DFT results

formula, space group, case, functional, result, experimental value
CsScTeSe, C2/c, -, r2SCAN+rVV10, V/N 39 Å3/atom, -
TiSc2NiO6, #146, -, r2SCAN+U, V/N 11 Å3/atom, -
delafossite AlAgO2, #166, -, hybrid DFT (HSE06), calculated bandgap 2.8 eV, "optical gap = 3.6 eV (powder, diffuse reflectance)"
NaSr2Ni2Zn, P-3m1, -, r2SCAN+rVV10, net magnetization 0.0 μB/atom, -
Ac2KTe3, #194, (10-10) slab, r2SCAN+rVV10, surface energy 0.6 J m-2, -
PbZn2O4, P4122, Li on Zn's site, "the study of a defect (r2SCAN+rVV10, against HSE06's band edges, with one trapped carrier's self-interaction removed)", formation energy of the dopant with the Fermi level at midgap 1.05 eV, -
Zr2InN, P63/mmc, interstitial H, DFT (r2SCAN), E_b of one added H atom -0.08 eV; change in cell volume induced by one extra hydrogen atom 1.4 Å³; ΔM_tot of the cell on adding one H atom 0.00 μ_B, -
W6PoSe5S6, C2/m, -, r2SCAN+D4, elastic shear modulus 36 GPa; Young's modulus 87 GPa, -
Co2GaAl, Fm-3m, -, DFT (r2SCAN), compression modulus 178 GPa, -
Be2SmSi2, #139, -, DFT (r2SCAN), mass density 4.90 g/cm^3; E_compound − E_competing phases 105 meV atom⁻¹; DOS at E_F 0.34 per eV per atom, -
Ca16Ir, Im-3m, -, DFT (r2SCAN), V/N 41 Å3/atom, -
Mg5InAl9Te20, I-4, (122) surface, r2SCAN+rVV10, surface energy 0.6 J m-2, -